Computed values

When v_{Ga}⁰ (site 4 of 6) in Ga₆PAs₂Sb₃ [Pm, monoclinic] (24-atom cell, from the pure elements) is calculated with PBE+D3 (remark: doubtful: it includes the strain energy of another functional's geometry), the defect formation enthalpy ΔHf is 2.68 eV.
When Pt substituting for Cu (6-fold site) in LuCu5 [F-43m] (1 in 20) is calculated with r2SCAN meta-GGA, the DOS near EF (about ±0.4 eV) is 0.444 states/eV per atom.
We ran GGA-PBEsol on the (100) surface of Ga2Al3PAs4 [I-4m2] (6.0 Å film) and found that its average nearest-neighbour interatomic distance is 2.418 Å, its z_max − z_min of the slab's atomic positions is 4.511 Å and its shortest interatomic distance is 2.349 Å.
When Sn substituting for Al in MoSi2-type FeAl2 [I4/mmm] (1 in 18) is calculated with GGA-PBE, the computed electronic gap between occupied and empty levels is 0.000 eV.
When Hf₂SSe₃ [P3m1, trigonal] is calculated with PBE+D3(BJ), the computed largest energy gap near the Fermi level is 0.289 eV and the computed electronic gap between occupied and empty levels is 0.289 eV. In the lab, Hf2SSe3 (alloy, P-3m1) shows a band gap of 1.35 eV (300 K, optical absorption edge).
When a (110) slab of MgCdSe₂ [I-42d, tetragonal] (12.7 Å film) is calculated with GGA-PBEsol, the ionization potential is 6.04 eV.
We ran PET-OMat-S (machine-learned potential) on HfSiC2 [P3m1] and found that its bulk modulus is 164 GPa.
When In₂AlGaAsSb₃ [Amm2, orthorhombic] is calculated with PBE+D3(BJ), the highest zone-center phonon frequency of the computed cell is 324.2 1/cm and the excess enthalpy over a mechanical mixture of Amm2 In₂Ga₂AsSb₃ and Amm2 In₂Al₂AsSb₃ is 6.334 meV atom⁻¹.